ZrSn3S7Se in P3m1, no. 156 by rVV10 → electron effective mass 0.58 electron masses
CsO in Cmce by r2SCAN+D3(BJ)-ATM → volume 26 Å³ per atom; vs measured: CsO (Immm): volume 26.11 Å³/atom (diffraction)
SrNiSeO6 in P312, no. 149, under 2 GPa pressure by PET-MAD-S 1.6 (machine-learned potential) → volume 12 Å³ per atom
Zn7STe6 in R-3m, no. 166 by SevenNet-0 (machine-learned potential) → formation energy -0.2 eV per atom
LiNbO3-type MgTiO3 by HSE06 (remark: doubtful: it includes the strain energy of another functional's geometry) → formation energy -3.1 eV per atom; vs measured: MgTiO3 (R-3): formation enthalpy -1570 kJ/mol (298 K, Kubaschewski's thermochemical tables)
BeZn3S4 in R3m, no. 160, +2.4% strain along [1-100], no Poisson relaxation by PBE0 → calculated band gap 4.4 eV
CoPt3O6 in Cmmm by r2SCANh (remark: not the ground state) → largest spin moment on one atom 2.720 μB
ZnCl2 in I-42d by r²SCAN → volume 25 Å³ per atom; vs measured: ZnCl2 (P21/c): volume 25.10 Å³/atom (diffraction)
HfTaW4C4 in P2/m, no. 10 by rVV10 (remark: doubtful: it includes the strain energy of another functional's geometry) → formation energy -0.2 eV per atom
2H-SiC in P63mc by r2SCAN+rVV10 → volume 10 Å³ per atom; vs measured: volume 10.34 Å³/atom (diffraction)
Ca2Ir2AlSi in P4mm by r²SCAN → resistivity times mean free path, ρλ (along c) 24.39 10⁻¹⁶ Ω m²
ThCr2Si2-type SrCo2Si2 in I4/mmm, no. 139, (001) in-plane biaxial strain of -1% by PBEsol → density of states within about 0.2 eV of the Fermi level 0.395 states/eV per atom, energy relative to the unstrained cell 2.106 meV/atom, mean in-plane stress, positive in tension -2.184 GPa
Ba2Ag2AsSb in P-6m2, no. 187 by PET-MAD-S 1.6 (machine-learned potential) (remark: without LO-TO splitting) → highest zone-center phonon 162 cm⁻¹
RhNi2Ag3 in P4/mmm by PBEsol → bulk modulus 169 GPa
GdTeSe2O in P4/nmm by SevenNet-l3i5 (machine-learned potential) → shear modulus (Hill average) 21.75 GPa, Young's modulus (Hill average) 58.12 GPa, elastic constant C11 108.8 GPa, elastic constant C12 63.02 GPa, elastic constant C13 31.95 GPa, elastic constant C33 78.96 GPa
Sn3GeO8 in C2/m by HSE03+SOC → calculated smallest direct gap 2.622 eV